Simulation summary

According to PBEsol, the titanium tantalum cobalt silicide TiTaCo2Si2 (Pmn21, #31) (+0.5% [001] uniaxial strain) has a longest distance from Ti to its first shell of neighbours of 2.865 Å and a mean transverse strain of -0.150 %.
According to PBEsol, Ni4Cu3In7 (P3m1) (at 5 GPa) (remark: doubtful) has a density of states within about 0.4 eV of the Fermi level of 0.758 states/eV per atom.
According to PBEsol, intermetallic LuCo3Ag2 (P6/mmm, #191) has a density of states within about 0.2 eV of the Fermi level of 0.869 states/eV per atom, a spin polarisation near the Fermi level of -55.15 % and a largest spin moment on one atom of 1.502 μB.
At the r2SCAN level, Ruddlesden-Popper strontium orthotitanate (I4/mmm, #139) (biaxial ε_∥ = +1.5%, (100) plane) shows a lattice constant c of 12.78 Å, a density of 4.903 g/cm³, a mean distance to the nearest neighbour of 2.128 Å, a shortest distance from Ti to its first shell of neighbours of 1.928 Å, a longest distance from Ti to its first shell of neighbours of 2.002 Å and a strain normal to the (100) plane of -0.812 %. In experiments on unstrained Sr2TiO4 (I4/mmm), the density is 4.7 g/cm³. In experiments on unstrained Sr2TiO4 (K2NiF4 type, I4/mmm), a = 3.886, c = 12.597 Å.
At the mBJ level, the scandium copper selenide ScCu3Se3 (R-3, #148) (at 10 GPa) shows a hole mass (harmonic mean over directions) of 0.385 m_e.
At the PBE level, intermetallic NdMn6Pb6 (Immm, #71) shows a volume of 21.5 Å³/atom.
At the PBEsol level, NbTiGe2Si2 (C2, #5) shows a density of states within about 0.2 eV of the Fermi level of 0.292 states/eV per atom.
At the vdW-DF-C09 level, NaLiNb2O6 (R3) shows a theoretical smallest direct gap of 3.144 eV.
At the PBE level, ordered In0.5Al0.5N (Pmc21, #26) shows a volume of 13.1 Å³/atom.
According to EAM (force field), intermetallic NiAl9 (P-6m2, #187) has a volume of 16.3 Å³/atom.
At the r2SCAN level, intermetallic Co2NiCu2 (P3m1, #156) shows a density of states within about 0.2 eV of the Fermi level of 0.702 states/eV per atom, a spin polarisation near the Fermi level of -60.28 % and a largest spin moment on one atom of 1.900 μB.
At the PBE level, SnPtS4 (P3m1) (-2.4% uniaxial strain along [11-20], other dimensions held) shows a theoretical band gap of 0.70 eV.
According to PBEsol, the lanthanum cobalt aluminum oxide La2CoAlO6 (P4/mmm, #123) (remark: doubtful: it includes the strain energy of another functional's geometry) has a formation energy of -2.88 eV/atom.
According to MACE-MPA-0 (machine-learned potential), ordered SnS1.5Se0.5 (Imm2, #44) has a formation energy of -0.38 eV/atom.
According to PBEsol, intermetallic InGa2Bi3 (P3m1, #156) (biaxial ε_∥ = -0.8%, (0001) plane) has a volume of 33.4 Å³/atom.
At the PBEsol level, TiCrC2 (P4/mmm) (remark: doubtful) shows an elastic Debye temperature of 924.7 K.
According to PET-OMat-S+D3(BJ) (machine-learned potential), silicon nitride (Si3N4) (I-43d, #220) (cell parameters taken from Ge3N4) has a bulk modulus of 117 GPa. In experiments on unstrained Si3N4 (β, P63/m), the bulk modulus is 234 GPa (ceramic, hot-pressed, textured).
According to PBE, the scandium indium aluminum nitride ScInAl2N4 (I-42m, #121) has a volume of 12.8 Å³/atom.
At the PBE level, a two-dimensional crystal of MoSSe (remark: doubtful) shows an ionization energy of 6.00 eV.
According to MACE-MPA-0 (machine-learned potential), RuSr2O2S2 (I4/mmm, #139) has a lowest optical phonon at the zone centre (negative if imaginary) of 81.44 cm⁻¹.
According to HSE06, SnF2 (P41212) has a theoretical smallest direct gap of 4.959 eV.
According to PBEsol, intermetallic SnAl2 (Pnnm, #58) has a theoretical band gap of 0.00 eV.
At the PBEsol level, intermetallic AgAu2Ga (F-43m, #216) shows a density of states within about 0.2 eV of the Fermi level of 0.360 states/eV per atom and a mean Fermi velocity of 9.023 10⁵ m/s.
According to GW (G₀W₀@PBE), the lead tin titanium oxide Pb2SnTiO6 (R3m, #160) has a theoretical smallest direct gap of 3.783 eV.
At the revPBE+D3(BJ) level, intermetallic Li3Pb (Fm-3m, #225) (cell parameters taken from Li3Ge) shows a density of states within about 0.2 eV of the Fermi level of 0.233 states/eV per atom, a mean Fermi velocity of 10.23 10⁵ m/s, a shear modulus (Hill average) of 35.60 GPa, a Young's modulus (Hill average) of 91.77 GPa, an elastic constant C11 of 96.79 GPa and an elastic constant C12 of 60.30 GPa.
At the PBE level, ordered GeS1.5Te0.5 (Ima2, #46) shows a density of 4.686 g/cm³, a mean distance to the nearest neighbour of 2.484 Å, a lattice constant a of 6.949 Å, a lattice constant b of 10.38 Å, a lattice constant c of 7.253 Å and a mean distance from the Ge site to its 6 nearest neighbours of 2.564 Å.
According to PBEsol, CuInTe2 (P3m1) has an elastic constant C44 of 10.95 GPa.
At the PBEsol level, intermetallic NaMg14Nb (P-6m2, #187) shows a formation energy of 0.11 eV/atom.
At the PBEsol level, InCuAsCl (I212121, #24) (biaxial ε_∥ = +1.2%, (001) plane) shows an energy relative to the unstrained cell of 0.970 meV/atom and a mean in-plane stress, positive in tension of 0.608 GPa.
According to PBEsol, fluorite hafnium oxide has a volume of 10.5 Å³/atom. Experimentally, it has a volume of 11.15 Å³/atom (diffraction).
According to r2SCAN, hP12-tungsten diboride (P63/mmc, #194) ((10-10)-plane biaxial strain: -2.4%, cell clamped out of plane) has a mean distance to the nearest neighbour of 1.906 Å, a shortest distance from W to its first shell of neighbours of 2.177 Å and a longest distance from W to its first shell of neighbours of 2.338 Å.
At the PBEsol level, intermetallic AuGaAl (F-43m, #216) shows a bulk modulus of 107 GPa.